crystal, space group, system, method, calculated band gap [eV], lab value
Cd₃ZnSe₄, P3m1, under biaxial strain of -2.25% in the (0001) plane, HSE06@PBE, 1.4, -
HfRuSe₄, P4/mmm, -, HSEsol, 0.0, -
PbSnP₂, R3m, -, PBE+D3(BJ), 0.5, -
Mo₆GaAl, Pm-3, -, AM05, 0.0, -
La₂YAlO₆, P3m1, -, GGA-PBE, 2.6, -
Ta5Al2C3, R-3m, at 16 GPa, AM05, 0.0, -
mercury gallium telluride (HgGa₂Te₄), I-4, -, r2SCAN+rVV10, 1.0, -
Cd₂WMoO₈, P2, +1.2% strain applied along the [001] axis, PBE+rVV10L, 2.4, -
Zn₃InGaO₆, R3m, -, r2SCAN meta-GGA, 1.6, "Zn3InGaO6 (amorphous): optical gap = 2.95 eV (298 K, nominal target composition, film Zn content differs, Tauc plot)"
alpha-Sn, Fd-3m, -, HSE06 hybrid DFT, 0.0, "band gap = 0.0 eV (α (gray tin), zero-gap)"
HfZrO4, P21, -, PBE0@PBE, 6.4, -
potassium tetrafluoroindate (KInF₄), I-4m2, at the lattice parameters of KGaF₄, r2SCAN meta-GGA, 4.7, -
CaMgZn4As4, P2/m, -1.2% biaxial strain in the (001) plane, GGA-PBEsol, 0.0, -
Sn3S2Se4, P-3m1, P-3m1 order with 33% unlike pairs, PBE+D3(BJ), 0.5, -
SnGeO₂, Cmc2₁, 2 GPa, HSE06@PBE, 2.1, -
wurtzite magnesium oxide, -, -, HSE06@PBE, 5.1, "MgO (rock salt, Fm-3m): band gap = 7.7 eV"
TlCuO, Cmcm, at the lattice parameters of CsCuO, GGA-PBEsol, 0.7, -
cubic potassium bismuthide, Fm-3m, -, GGA-PBEsol, 0.3, -
ZrTiN₂, R-3m, under biaxial strain of +2% in the (0001) plane, GGA-PBE, 0.0, -
2H delafossite copper gallium oxide, -, -, r2SCANh, 1.9, "CuGaO2 (phase not stated): optical gap = 3.6 eV (direct absorption edge, at F and L points)"
MnPtNi₆, Fm-3m, +0.75% strain applied along the [001] axis, GGA-PBEsol, 0.0, -
demicheleite-(Cl) (bismuth sulfochloride), -, -, revPBE, 1.9, band gap = 1.89 eV (SbSI type)
chromium antimony trisulfide (CrSbS₃), P3m1, -, DFT-LDA, 0.0, CrSbS3 (Pnma): band gap = 0.9 eV (resistivity against temperature)
In₃AlO₆, R3, "+2.4% biaxial strain in (0001), no Poisson relaxation", WC, 1.1, -
Al₇As₃PSb₃, P1, -, HSE06+D3(BJ), 1.9, -
Sr₂TiPbO₆, P4/mmm, -, PBE0, 1.8, -
Al₃InAs₄, P-43m, +1% strain applied along the [110] axis, GW (G₀W₀@PBE), 1.8, -
SnGe₅N₈, R-3m, -, GGA-PBE, 1.0, -
nickel germanide (NiGe), Pm-3m, -, SCAN, 0.0, -
InGa3B4O12, R32, -0.8% biaxial strain in the (0001) plane, HSE06@PBE, 4.2, -
Cu₂NiPbS₄, I-4, "+1.6% strain along [001], no Poisson relaxation", DFT-LDA, 0.0, -
Ti₂NiSi₆, I4/mmm, -, LAK, 0.0, -